Simulation summary

Compound & Space group & Theory & Result & expt. \\
\hline
D024 Pd$_3$Zr & - & r²SCANh & volume 16 Å³ per atom & volume 15.74 Å³/atom (diffraction) \\
rutile NiF2 & P42/mnm & r²SCAN+rVV10 & a-axis lattice constant 4.627 Å; lattice parameter c 3.055 Å & a = 4.65, c = 3.08 Å (rutile) \\
Mn$_2$Nb Laves phase & - & r²SCAN+D4 & volume 15 Å³ per atom & - \\
In$_2$Au & Fm$\bar{3}$m & PBEsol & C$_{33}$ 92.8 GPa; C$_{44}$ 23.9 GPa; C$_{66}$ 23.9 GPa & - \\